First-principles data

Calculations on a TiNb3Ru6Al2(10-10) slab (P-3m1, trigonal) (11.3 Å thick) with GGA-PBEsol yield a surface energy per unit area of 2.9 J/m2.
With HSE06@PBE, we obtain for SbBN2 (P-3m1, trigonal) a theoretical largest energy gap near the Fermi level of 2.462 eV and a theoretical energy gap between occupied and unoccupied states of 2.462 eV.
Calculations on a KIn2Ga2(100) slab (I4/mmm, tetragonal) (6.9 Å thick) with r²SCAN (remark: doubtful: it includes the strain energy of another functional's geometry) yield a surface energy per unit area of 0.6 J/m2.
Calculations on 1T-TaSe2 with PET-OMat-S (machine-learned potential) (remark: doubtful: it includes the strain energy of another functional's geometry) yield an E_form of -0.8 eV per atom.
With GGA-PBEsol, we obtain for In at the Si position (site 4 of 8) in GeSi15 (Amm2, orthorhombic) (1 of 30 replaced) (remark: doubtful) a substitution energy of 1.3 eV.
With r²SCAN, we obtain for Cd5S3SeTe (R3m, rhombohedral) a mean atomic volume of 28 Å^3/atom.
Calculations on a neutral vacant N site (site 3 of 6) in InAl2N3 (Cm, monoclinic) (calculated in a cell of 36 atoms) with DFT-LDA yield an average displacement of first-nearest-neighbor atoms away from the defect site of 0.016 Å and a max. displacement of host atoms of 0.234 Å.
With rev-vdW-DF2, we obtain for a neutral vacant Mo site in MoAl5 (P6322, hexagonal) (calculated in a cell of 48 atoms) a D(E) averaged from about 0.4 eV below to about 0.4 eV above E_F of 0.242 states/eV per atom.
With GGA-PBE, we obtain for a β-Si3N4(0001) slab (7.3 Å thick) (remark: doubtful: it includes the strain energy of another functional's geometry) a surface energy per unit area of 2.7 J/m2. Measurements on Si3N4 (phase not stated) find a mean surface energy of 1.8 J/m² (powder, clean, not oxidised).
Calculations on a neutral In antisite on the S site (site 2 of 3) in In2Ga6Se5S3 (P3m1, trigonal) (calculated in a cell of 48 atoms) with PBE+D3(BJ) yield an average displacement of first-nearest-neighbor atoms away from the defect site of 0.255 Å and a max. displacement of host atoms of 0.303 Å.
With r²SCAN+D3(BJ)-ATM, we obtain for a neutral vacant Sn site (site 1 of 2) in Sn2GeSiO8 (P2, monoclinic) (calculated in a cell of 48 atoms) a net spin magnetization integrated over the cell of 4 μ_B and a largest local spin magnetic moment μ_spin of 0.685 μ_B.
With PBE+D3, we obtain for a HgZnTe2(11-20) slab (P3m1, trigonal) (6.7 Å thick) a CBM depth below vacuum of 3.7 eV.
With PET-OMAD-S (machine-learned potential), we obtain for an alpha-LiAlO2(11-20) slab (5.6 Å thick) a surface energy per unit area of 2.1 J/m2.
With mBJ, we obtain for Hf at the Nb position in TaNbAsP (Pc, monoclinic) (1 of 8 replaced) a theoretical energy gap between occupied and unoccupied states of 0.000 eV.
Calculations on an IrO2(100) slab (P42/mnm, tetragonal) (4.5 Å thick) with MACE-MPA-0 (machine-learned potential) yield a surface energy per unit area of 1.6 J/m2.
With MACE-MPA-0+D3(BJ) (machine-learned potential), we obtain for the (11-20) surface of ZnHgSSe (R3m) (8.1 Å film) a surface energy per unit area of 0.4 J/m2.
Calculations on diamond-cubic Ge with GGA-PBEsol yield a mean atomic volume of 23 Å^3/atom. Experiment gives it a volume of 22.64 Å³/atom (298 K, diffraction).
Calculations on an atomically thin sheet of tetradymite-type Bi2Se2Te (2 ML) with PBE0@PBE yield a theoretical energy gap of 1.7 eV. Experimentally, bulk Bi2Se2Te (alloy, R-3m) has a band gap of 0.25 eV (ARPES at 10-80 K).
With r²SCAN, we obtain for TaMoN2 (P-6, hexagonal) a cell parameter a of 5.170 Å and a c-axis length of 5.759 Å.
With DFT-LDA, we obtain for a neutral Ru vacancy in RuIrCo (P3m1) (27-atom cell) a D(E) averaged from about 0.4 eV below to about 0.4 eV above E_F of 1.325 states/eV per atom, a spin polarization P close to the Fermi level of -5.00 % and a largest local spin magnetic moment μ_spin of 0.924 μ_B.
With PET-OMat-S (machine-learned potential), we obtain for ZrTaNbGa9 (Cm, monoclinic) a bulk modulus B of 114 GPa.
Calculations on Ti2TaWSi4 (Pmm2) with SCAN yield a D(E) averaged from about 0.4 eV below to about 0.4 eV above E_F of 0.436 states/eV per atom.
With rev-vdW-DF2, we obtain for a TaMo4(110) slab (I4/m, tetragonal) (5.0 Å thick) a D(E) averaged from about 0.2 eV below to about 0.2 eV above E_F of 1.021 states/eV per atom.
With PBEsol+D3(BJ), we obtain for a LiBeAs(001) slab (P4/nmm, tetragonal) (18.2 Å thick) a CBM depth below vacuum of 2.1 eV.
Calculations on C at the N position (site 5 of 8) in Si5GeN8 (Pm, monoclinic) (1 of 16 replaced) with HSE06@PBE yield a theoretical largest energy gap near the Fermi level of 3.035 eV, a theoretical energy gap between occupied and unoccupied states of 1.875 eV, a net spin magnetization integrated over the cell of 1 μ_B and a largest local spin magnetic moment μ_spin of 0.225 μ_B.
Calculations on the (11-20) surface of NaSn2As2 (R-3m) (6.1 Å film) with r²SCAN yield a vacuum work function of 4.5 eV.
Calculations on a neutral interstitial Li atom in α-cristobalite SiO2 (24-atom simulation cell, O-rich chemical potentials) with GGA-PBE yield an E_form of 1.5 eV.
With r²SCAN, we obtain for a film, in (010) orientation, of PdNiGeSi (ca. 12 Å thick, in the ordered crystal's own setting) a vacuum work function of 4.9 eV.
With WC, we obtain for Si at the N position (next to 6 Sc) in GaSc3N4 (P4/mmm, tetragonal) (with 6.25% silicon) a theoretical energy gap between occupied and unoccupied states of 0.000 eV.
Calculations on Sn at the As position (site 1 of 2) in Cu8SbAs3 (Amm2, orthorhombic) (1 of 6 replaced) with DFT-LDA (remark: doubtful: it includes the strain energy of another functional's geometry) yield a substitution energy of 0.0 eV.
With PBE+D3(BJ), we obtain for Nb substituting for Mo in TaMoS2Se2 (P3m1) (1 in 4) a cell parameter a of 3.313 Å, a c-axis length of 12.26 Å, an avg. dopant–NN distance (6 neighbors) of 2.514 Å and an atomic volume change ΔΩ/Ω_0 of 0.876 %.
Calculations on Ti4AlSi3 (I4/mmm) with revPBE yield a D(E) averaged from about 0.4 eV below to about 0.4 eV above E_F of 0.635 states/eV per atom.